Computed values

When MnInCd in Pmmm (on the lattice of MnInAl) is calculated with GGA-PBEsol, the magnetic moment per atom is 0.00 μ_B/atom. We ran EAM (force field) on Zr3Pt in Pm-3n and found that its Voigt–Reuss–Hill shear modulus is 17.63 GPa, its Young's modulus E in the Hill approximation is 50.27 GPa, its elastic stiffness constant C<sub>11</sub> is 204.4 GPa, its elastic stiffness constant C<sub>12</sub> is 67.98 GPa, its elastic stiffness constant C<sub>44</sub> is 3.60 GPa and its VRH Poisson's ratio is 0.426. We ran HSE06 hybrid DFT on SnCd3SSe3 in R3m (on the lattice of SnGe3SSe3) and found that its electronic DOS in a window of about ±0.2 eV centered on the Fermi energy is 0.084 states/eV per atom. We ran r²SCAN+D3(BJ) on TlIn<sub>3</sub>H<sub>4</sub>Se<sub>4</sub> in #1 (remark: without LO-TO splitting) and found that its highest-frequency Γ mode without LO–TO splitting is 4349 cm⁻¹. When Zn<sub>2</sub>Sb<sub>2</sub>O<sub>7</sub> in #15 (with the lattice vectors of Zn<sub>2</sub>V<sub>2</sub>O<sub>7</sub>) is calculated with r2SCAN meta-GGA, the calculated minimum direct band gap is 1.394 eV. When NbW<sub>3</sub>Si<sub>8</sub> in #47 is calculated with SCAN, the V/N is 13.6 Å³ per atom. When PdPtAuCu<sub>2</sub> in #8 (at a pressure of 2.5 GPa) is calculated with EAM (force field), the V/N is 13.6 Å³ per atom. When In<sub>2</sub>AlPSb<sub>2</sub> in #44 is calculated with HSE06 hybrid DFT, the V/N is 29.6 Å³ per atom. When CaRh<sub>2</sub>TlSi in #107 (at a pressure of 5 GPa) is calculated with r2SCAN meta-GGA (remark: without LO-TO splitting), the highest-frequency Γ mode without LO–TO splitting is 397 cm⁻¹. When delafossite copper gallium oxide (+1.6% uniaxial strain parallel to [0001]) is calculated with r2SCAN meta-GGA, the V/N is 11.0 Å³ per atom. When unstrained CuGaO2 (R-3m) is measured, the volume is 11.32 Å³/atom (diffraction). When Mg2HfTiN4 in P2/m is calculated with WC, the calculated electronic band gap is 0.56 eV. When InSnF<sub>5</sub> in #71 (+1.5% equibiaxial strain in (001)) is calculated with SevenNet-0 (machine-learned potential), the V/N is 21.5 Å³ per atom. When SrLuCuSe<sub>2</sub>S in #36 is calculated with WC, the hole conductivity effective mass (directional harmonic mean) is 0.475 m0. When Ti<sub>2</sub>WC<sub>2</sub> in #160 is calculated with GGA-PBEsol, the V/N is 11.4 Å³ per atom. When Zr<sub>2</sub>PtS<sub>6</sub> in #164 is calculated with TASK, the CBM effective mass is 0.67 m0. We ran r2SCAN meta-GGA on Sr5CaAg4Hg2 in C2/m (on the lattice of Sr5CaAg4Zn2) and found that its electronic DOS in a window of about ±0.4 eV centered on the Fermi energy is 0.705 states/eV per atom. When lanthanum tantalate in #36 (uniaxial ε_[010] = +2%, ε<sub>⊥</sub> = 0) is calculated with r²SCAN+D3(BJ), the calculated electronic band gap is 3.94 eV. We ran PET-MAD-S 1.6 (machine-learned potential) on Nb2WB6 in R-3m and found that its V/N is 9.1 Å³ per atom. We ran GGA-PBEsol on perovskite potassium trifluorozincate in #221 (at a pressure of 5 GPa) (remark: without LO-TO splitting) and found that its highest-frequency Γ mode without LO–TO splitting is 474 cm⁻¹. In the lab, KZnF3 (Pm-3m) shows a highest zone-centre phonon of 408 cm⁻¹ (at room temperature, by infrared reflectivity, on a single crystal). When Hf<sub>2</sub>ZrN in #65 is calculated with HSE06 hybrid DFT, the calculated electronic band gap is 0.00 eV. We ran GGA-PBEsol on RhPdZnAl in #99 and found that its bulk modulus B<sub>0</sub> is 187 GPa. When InBiS2 in C2/m is calculated with TM, the electronic DOS in a window of about ±0.4 eV centered on the Fermi energy is 0.139 states/eV per atom. When Zr<sub>4</sub>Ti<sub>4</sub>SiGe<sub>3</sub> in #107 is calculated with MS1 (remark: doubtful: it includes the strain energy of another functional's geometry), the ΔH<sub>f</sub> is -0.78 eV atom⁻¹. When TiNbRu<sub>3</sub>Ga in #38 (-1.5% uniaxial strain parallel to [001]) is calculated with r2SCAN meta-GGA (remark: without LO-TO splitting), the highest-frequency Γ mode without LO–TO splitting is 289 cm⁻¹. When C15 NbCo2 in Fd-3m (+1% uniaxial strain along [111]) is calculated with HSE06 hybrid DFT (remark: without LO-TO splitting), the highest-frequency Γ mode without LO–TO splitting is 384 cm⁻¹. When Be4TeO7 in F-43m is calculated with GW (G0W0 from HSE06), the calculated minimum direct band gap is 5.169 eV. When zinc-blende AlAs in F-43m (at 6 GPa) is calculated with GGA-PBEsol, the V/N is 21.3 Å³ per atom. Experiment gives AlAs (F-43m) at ambient pressure a volume of 22.67 Å³/atom (diffraction). We ran HSE06 hybrid DFT on Y<sub>2</sub>TeS in #194 and found that its V/N is 24.6 Å³ per atom. When hcp aluminum (+0.8% uniaxial strain parallel to [0001]) is calculated with DFT-LDA, the electronic DOS in a window of about ±0.2 eV centered on the Fermi energy is 0.407 states/eV per atom, the ⟨v<sub>F</sub>⟩ is 15.15 10⁵ m/s, the E(ε) − E(0) is 0.665 meV/atom and the uniaxial stress (tension positive) is 0.900 GPa. When CaAg2SiSe4 in I222 is calculated with DFT-LDA (remark: doubtful: it relaxed to a cell whose proportions differ from the given one's by over 8%), the V/N is 22.7 Å³ per atom. We ran DD-r²SCANH+SOC on Ga<sub>5</sub>Al<sub>2</sub>P<sub>4</sub>As<sub>3</sub> in #160 and found that its calculated electronic band gap is 2.03 eV. We ran GGA-PBEsol on InSnSb in #186 and found that its ΔH<sub>f</sub> is -0.01 eV atom⁻¹.